Simulation summary

formula & space group & functional & remark & result & experimental value \\
\hline
BaLa2In2Se7 & Pbam & r²SCAN+rVV10 & - & mean electron effective mass 0.20 electron masses & - \\
TiFe6Si5 & Immm & r2SCAN & - & colour CIELAB (L*) 75; colour CIELAB (a*) 0.00; colour CIELAB (b*) -2; colour CIELAB (C*) 2 & - \\
kesterite copper zinc germanium sulfide & I-4 & r²SCAN + spin-orbit coupling & - & r2SCAN gap with the coupling 1.01 eV & band gap = 2.25 eV (single crystal, spectroscopic ellipsometry at room temperature) \\
ScAl(BO3)2 & R-3 & r2SCAN & - & distance to the next valence band 0.00 eV & - \\
BaSr6Mg & Amm2 & r2SCAN & - & shear modulus 5.3 GPa; Young's modulus 13.9 GPa; Poisson ratio 0.31; density 2.72 g/cm³; hydrostatic bulk modulus 12.0 GPa; universal anisotropy index 11 & - \\
K2Mg2(SO4)3 & P213 & HSE06 & - & computed band gap 7.69 eV & - \\
Cr6Rh5Ir & Immm & r2SCAN & - & computed band gap with spin-orbit coupling 0.00 eV & - \\
BaYCo4P4 & P4/mmm & r2SCAN & metallic, and in good metals electrons carry most of the heat & bulk over shear modulus 1.49; longitudinal sound speed 5.70 km/s; transverse sound speed 3.39 km/s; mean sound speed 3.75 km/s; Debye temperature 444 K; minimum lattice thermal conductivity 1.1 W/(m K) & - \\
La3Co3Au & P21/m & r2SCAN & - & electrons per atom (filled shells, La 5d) 2.3; band centre from the Fermi level (filled shells, La 5d) -1.71 eV; electrons per atom (filled shells, La 4f) 0.2; band centre from the Fermi level (filled shells, La 4f) -1.60 eV; electrons per atom (filled shells, Co 3d) 7.8; band centre from the Fermi level (filled shells, Co 3d) -2.40 eV & - \\
CaFeAl4 & Pmma & r2SCAN & - & mean spins with what they induce (Fe) 1.35 μB & - \\
V5Ru6Pt & Immm & r2SCAN & - & elastic constant (C44) 103 GPa; elastic constant (C55) 132 GPa; elastic constant (C66) 113 GPa & - \\
Ca5PuTe6 & C2/m & r²SCAN+rVV10 & - & plasma frequency 1.10 eV; rms Fermi velocity 1.81 ×10⁵ m/s; resistivity times mean free path 105 ×10⁻¹⁶ Ω m²; lowest plasma frequency 1.04 eV; highest plasma frequency 1.16 eV; resistivity times mean free path along best axis 86.9 ×10⁻¹⁶ Ω m² & - \\
Tl2ThCl6 & P21/c & r²SCAN+rVV10 & - & nearest neighbours (Th–Cl) 2.68 Å; nearest neighbours (Tl–Cl) 3.19 Å & - \\
SrTi2Sb2O & P4/mmm & r2SCAN & - & sizes of spin moments (with spin-orbit coupling, Ti) 0.47 μB & - \\
Li2AcRhH8 & P-3m1 & r2SCAN & - & electrons per atom (filled shells, Ac 6d) 1.8; band centre from the valence band top (filled shells, Ac 6d) -1.89 eV; electrons per atom (filled shells, Ac 5f) 0.4; band centre from the valence band top (filled shells, Ac 5f) -1.42 eV; electrons per atom (filled shells, Rh 4d) 8.3; band centre from the valence band top (filled shells, Rh 4d) -1.99 eV & - \\
CaIrF6 & R-3 & r2SCAN & - & magnetisation 0.097 T & - \\
C2H7ClN4S & P21/c & r²SCAN+rVV10 & - & mean Bader basin volume (C) 5.6 Å³; mean Bader basin volume (H) 2.9 Å³; mean Bader basin volume (N) 15.2 Å³; mean Bader basin volume (S) 29.4 Å³; mean Bader basin volume (Cl) 33.2 Å³ & - \\
neodymium manganite & Pnma & r²SCAN+U & - & elastic constant (C44) 87.6 GPa; elastic constant (C55) 80.0 GPa; elastic constant (C66) 92.6 GPa & - \\
Mn2FeRu & P4mm & r2SCAN & - & formation energy -0.02 eV per atom & - \\
C20H30Li2N2O12 & P-1 & r²SCAN+rVV10 & - & hole mass (at 6° from a) 4.9 m_e & - \\
Sc2HfZr4Ti & P4/mmm & r2SCAN & - & formation energy 0.09 eV per atom & - \\
MgV3O8 & P21/c & r²SCAN+U & - & electron density of states mass 4.2 m_e; effective density of conduction states at 300 K 2.2e+20 per cm³; distance to the next conduction band of its spin 0.00 eV; distance to the conduction bottom of the other spin 0.06 eV; hole mass 35 m_e; hole density of states mass 13 m_e & - \\
KNa4BiO5 & C2/m & r2SCAN & - & electrons per atom (filled shells, K 3p) 6.0; band centre from the valence band top (filled shells, K 3p) -12.35 eV; electrons per atom (filled shells, Bi 6s) 1.1; band centre from the valence band top (filled shells, Bi 6s) -8.15 eV; electrons per atom (filled shells, Bi 6p) 1.2; band centre from the valence band top (filled shells, Bi 6p) -3.14 eV & - \\
La2MnGa6 & Fm-3m & r2SCAN & - & elastic constant (C11) 146 GPa; elastic constant (C12) 32.0 GPa; elastic constant (C44) 38.0 GPa & - \\
Ra2BiTaO6 & C2/m & r2SCAN & - & mean electron effective mass 0.77 electron masses & - \\
Hf4ZrTi3 & Pmm2 & r2SCAN & - & volume 20.6 Å³ per atom & - \\
BNGS & P321 & r2SCAN & - & mean Bader charge (Ba) 1.66 e; mean Bader charge (Ga) 1.98 e; mean Bader charge (Nb) 2.92 e; mean Bader charge (Si) 3.30 e; mean Bader charge (O) -1.46 e & - \\
SrAu3Sc4O12 & Im-3 & r2SCAN & - & mean Bader basin volume (Sr) 15.4 Å³; mean Bader basin volume (Au) 15.9 Å³; mean Bader basin volume (Sc) 8.3 Å³; mean Bader basin volume (O) 12.2 Å³ & - \\
BiRuSbO6 & P-31c & r2SCAN & - & electrons per atom (filled shells, Sb 5s) 0.7; band centre from the valence band top (filled shells, Sb 5s) -9.26 eV; electrons per atom (filled shells, Sb 5p) 1.0; band centre from the valence band top (filled shells, Sb 5p) -6.46 eV; electrons per atom (filled shells, O 2p) 5.0; band centre from the valence band top (filled shells, O 2p) -4.51 eV & - \\
PaSeCl2 & P21/m & r²SCAN+rVV10 & - & volume 30.6 Å³ per atom & - \\
Hf2PtZn & Amm2 & r2SCAN & - & interband ε2 (0.5 eV) 46; interband ε2 (0.75 eV) 43; interband ε2 (1 eV) 42; interband ε2 (1.25 eV) 27; interband ε2 (1.5 eV) 26; interband ε2 (2 eV) 22 & - \\
CuBrCl & Cm & r²SCAN+rVV10 shifted to the HSE06 gap & - & refractive index at 589 nm (perpendicular to the bc plane) 1.86; refractive index at 589 nm (along c) 2.65; refractive index at 589 nm (along b) 3.39 & - \\